Simulation summary

Task: estimate the GLLB-SC result for PbGeSSe (Pm).
Answer: CBM effective mass 0.38 m₀

Q: What does DFT-PBE give for A15 vanadium-gallium?
A: The length of lattice vector a is 4.787 Å, the crystal density is 6.738 g/cc and the nearest-neighbor distance averaged over all atoms is 2.464 Å.
Experimentally, it has a = 4.816 Å (A15) and a density of 6.64 g/cm³ (x-ray lattice parameters).

Q: What does PBE+D3(BJ) give for 2H-tungsten(IV) selenide (P63/mmc, hexagonal) (biaxially strained by -4.5% in the (0001) plane)?
A: The length of lattice vector a is 3.133 Å, the c is 13.03 Å, the crystal density is 10.25 g/cc, the nearest-neighbor distance averaged over all atoms is 2.513 Å, the minimum first-shell coordination distance d_min of Se is 2.513 Å and the longest Se–neighbour distance in the first coordination sphere is 2.513 Å.
In the lab, unstrained WSe2 (2H hexagonal, P63/mmc) shows a = 3.282, c = 12.96 Å (quoted from earlier work). In the lab, unstrained WSe2 (P63/mmc) shows a density of 9.32 g/cm³.

Q: What does DFT-PBE give for MgPbSSe (R3m) (-1.6% biaxial strain in the (11-20) plane)?
A: The strain along the (11-20) plane normal is 1.417 %.

Q: What does DFT-PBE give for CrPtO2 (C2/m, monoclinic)?
A: The mean bond length between the Pt site and its 2 nearest neighbours is 2.027 Å.

Task: estimate the r2SCAN+rVV10 result for a sheet of Bi5SbTe9 (+0.5% biaxial strain in its plane).
Answer: CBM effective mass 0.11 m₀

Q: What does GFN1-xTB (tight binding) give for SnSiGe2 (P3m1, trigonal) (+3% uniaxial strain parallel to [11-20])?
A: The strain energy is 3.965 meV per atom and the uniaxial tensile stress (negative in compression) is 1.621 GPa.

Q: What does PET-MAD-S 1.6+D3(BJ) (machine-learned potential) give for NaCuSe (P4/nmm) (+1.6% biaxial strain in the (110) plane)?
A: The cell volume per atom is 18 Å³ per atom.
When unstrained NaCuSe (P4/nmm) is measured, the volume is 19.11 Å³/atom (diffraction).